DFT results

With r2SCAN, we obtain for Si5H3Cl (space group P3) an electron effective mass of 0.36 m_e.
With r2SCAN, we obtain for lanthanum beryllium boride (LaBeB) (space group No. 187) a volume of 16.6 Å³/atom.
With r2SCAN, we obtain for arsenopyrite-type RuSbTe (remark: without LO-TO splitting) a highest zone-center phonon of 253 cm-1.
With r²SCAN+rVV10, we obtain for Na2ZnTe2 (space group Ibam) a formation energy of -0.87 eV/atom.
Calculations on F2 O6 P2 Ti1 (space group No. 164) with r2SCAN yield an electronic permittivity of 3.19.
With r2SCAN, we obtain for irarsite (IrAsS) (space group P213) a density of 10.13 g/cm³, an energy above competing phases of 6 meV/atom and a cohesive energy of 5.01 eV/atom. As measured, IrAsS (pyrite-type derivative) has a density of 10.23 g/cm³ (298 K, X-ray density).
With r²SCAN, from the optical spectrum, we obtain for β1-PdZn a plasma energy of the free electrons of 7.43 eV.
Calculations on cesium lithium hafnium sulfide (CsLiHf2S5) (space group No. 63) with r²SCAN+rVV10 yield a static dielectric constant of 18.0.
With r2SCAN, we obtain for lanthanum rhodium silicide (LaRh4Si6) (space group No. 187) a magnetic moment of 0.00 μB/atom.
Calculations on RbAu3Se2 (space group P-3m1) with HSE06 with spin-orbit coupling yield a calculated band gap of 2.00 eV.
With r2SCAN, we obtain for lanthanum tungsten oxide (LaW2O6) (space group No. 123) a spin polarisation of the current, negative for the minority spin of 0.0 %, a lowest plasma frequency of any direction of 0.35 eV, a highest plasma frequency of any direction of 3.74 eV, a resistivity times mean free path of 33.4 10⁻¹⁶ Ω m², a resistivity times mean free path, along the best axis of 22.4 10⁻¹⁶ Ω m² and a root-mean-square Fermi velocity of 6.34 10⁵ m/s.
Calculations on mercury tantalum vanadium sulfide (Hg2TaVS4) (space group No. 160) with PBEsol yield a volume of 19.7 Å³/atom.
Calculations on Pd5HgIn4 intermetallic (space group No. 166) with LDA yield a reflectance at 58.4 nm by TDDFT of 5.7 %, a reflectance at 30.4 nm by TDDFT of 1.48 %, a depth of absorption at 58.4 nm by TDDFT of 9.9 nm and a depth of absorption at 30.4 nm by TDDFT of 10.6 nm.
Calculations on Ca2PtCuP2 (space group P-6m2) with r²SCAN+rVV10 yield a formation energy of -1.11 eV/atom.
Calculations on CdSnSiSe4 (space group I-4) with r²SCAN+rVV10 yield a density of 5.33 g/cm³ and a cohesive energy of 3.42 eV/atom.
Calculations on B1 Ce1 N1 Ni1 (space group No. 129) with r2SCAN yield a volume of 12.1 Å³/atom.
With r2SCAN, we obtain for aragonite-type lead(II) carbonate (remark: without LO-TO splitting) a highest zone-center phonon of 1493 cm-1. Experimentally, it has a highest zone-centre phonon of 1477 cm⁻¹ (298 K, Raman spectroscopy).
Calculations on strontium niobium oxide (Sr2NbO4) (space group No. 123) with r²SCAN+rVV10 yield a difference between the highest and the lowest plasma frequency of 3.59 eV.
With r2SCAN, we obtain for MoTc2C (space group R-3m) a magnetic moment of 0.00 μB/atom.
With r2SCAN, we obtain for thallium niobium sulfide (Tl3NbS4) (space group No. 217) a hole mass in the heaviest direction of 1.00 mₑ, a holes' distance to the next band at their edge of 0.43 eV, an electrons' least distance to the next band, among the states near their edge of 0.00 eV, a holes' least distance to the next band, among the states near their edge of 0.24 eV, a distance from the electrons' edge to the other spin's of 0.00 eV and a distance from the holes' edge to the other spin's of 0.00 eV.
Calculations on delafossite copper(I) gallium oxide with an optimally tuned hybrid (PBE-based) yield a tuned share of exact exchange at short range of 26.1 % and a spread of the Wannier function that it's tuned on of 0.97 Å².
Calculations on titanium carbide (Ti6C) (space group No. 166) with PBEsol yield a resistivity at 300 K of 61.4 μΩ cm.
With r2SCAN, we obtain for barium silver indium nitride (Ba6AgInN2) (space group No. 187) a density of 5.04 g/cm³, a cohesive energy of 3.22 eV/atom and a states at Fermi level of 0.657 per eV per atom.
With r2SCAN, we obtain for sodium calcium vanadium oxide (NaCaVO4) (space group No. 63) (remark: without LO-TO splitting) a highest zone-center phonon of 911 cm-1.